DFT (LDA) predicts that r-BN [R3m] (pressurized to 3 GPa) has a calculated band gap of 3.8 eV. In experiments on BN (3-layer polytype, R3m) at ambient pressure, the optical gap is 5.95 eV (8 K, micro-photoluminescence). CAM-B3LYP predicts that delafossite CuAlO2 [R-3m] has a calculated band gap of 6.9 eV. WC predicts that KHI2 [R-3m] has a calculated band gap of 3.9 eV. DFT-HSE06 gives TaRh2 [P6_3/mmc] a calculated band gap of 0.0 eV. DFT-HSE06 predicts that Pd2P [Fm-3m] has a calculated band gap of 0.0 eV. rMS-RPBEl predicts that Cd2Sn2SSe3 [P3m1] has a calculated band gap of 0.9 eV. DFT-HSE06 gives RbCl2F [P4/mmm] a calculated band gap of 4.2 eV. MS1 predicts that VCu [Pm-3m] (on the lattice of VRu) has a calculated band gap of 0.0 eV. DSH+SOC predicts that thortveitite-type Sc2Ge2O7 has a calculated band gap of 8.0 eV. TASK gives Ga2Al3P4As [Imm2] (+1.2% (010) biaxial strain) a calculated band gap of 2.3 eV. DD-RSH-CAM predicts that CsMgBeCl5 [P1] has a calculated band gap of 9.2 eV. DFT-PBEsol gives La2CoGaSb [P4/mmm] a calculated band gap of 0.0 eV. DFT-HSE06 predicts that NaNiO2 [P2_1/c] (sheared by +3% between the [100] and [010] axes) has a calculated band gap of 2.1 eV. MS0 gives La2Ni3Ge [P-6m2] (-1% (0001) biaxial strain) a calculated band gap of 0.0 eV. v2-sregTM predicts that B27 TiSi (+0.8% (100) biaxial strain) has a calculated band gap of 0.0 eV. Experimentally, unstrained TiSi (Pnma) has a band gap of 0 eV (metallic, no gap). RS-DDH gives Pb3ZnSe2Te2 [R3m] a calculated band gap of 1.0 eV. DFT-HSE06 predicts that Mg2HfTiO6 [R3] (+0.75% uniaxial strain along [0001]) has a calculated band gap of 5.4 eV. DFT-HSE06 predicts that BaNiGe [Pnma] has a calculated band gap of 0.0 eV. DFT (LDA) gives FeMn3B2 [Fmm2] a calculated band gap of 0.0 eV. ωB97X predicts that beta-HgS [F-43m] has a calculated band gap of 4.5 eV. When HgS (F-43m) is measured, the optical gap is 0.54 eV (film, absorption edge from transmission and reflection). DFT-HSE06 predicts that Na2Pd3O4 [Immm] has a calculated band gap of 2.0 eV. PBE0+SOC gives MgTe [P3m1] a calculated band gap of 3.7 eV. Experimentally, MgTe (zincblende, F-43m) has a band gap of 3.4 eV (direct, low temperature). B1WC predicts that KRhS2 [P-3m1] has a calculated band gap of 2.2 eV. DFT-HSE06 gives SrNi2B2N [I4/mmm] (on the lattice of SrRh2B2N) a calculated band gap of 0.0 eV. GW (G0W0@HSE06) predicts that chalcopyrite MgSiN2 has a calculated band gap of 5.3 eV. Experimentally, MgSiN2 (wurtzite-type superstructure, orthorhombic, Pna21) has a band gap of 5.6 eV (powder, X-ray absorption and emission spectroscopy). vdW-DF3-opt2 gives CuSn2As3 [Cc] a calculated band gap of 0.0 eV. DFT-HSE06 gives Ta2NbAsB2 [Amm2] (same cell size and shape as Ta2NbAsP2) a calculated band gap of 0.0 eV. GW (G0W0@r2SCAN) gives scheelite-type ScVO4 [I4_1/a] (-1.5% (001) biaxial strain) a calculated band gap of 4.1 eV. In experiments on unstrained ScVO4 (I41/amd), the optical gap is 3.49 eV (77 K, lowest band of the luminescence excitation spectrum). SCAN gives PtSb2 [Fm-3m] a calculated band gap of 0.0 eV. Experimentally, PtSb2 (pyrite, Pa-3) has a band gap of 0.11 eV. DFT-HSE06 predicts that RhAg3Zn4 [P4/mmm] has a calculated band gap of 0.0 eV. AM05 gives Sr4ZnCd [Cmmm] a calculated band gap of 0.0 eV. PBEsol+DMFT gives L21 MnPd2In a calculated band gap of 0.0 eV.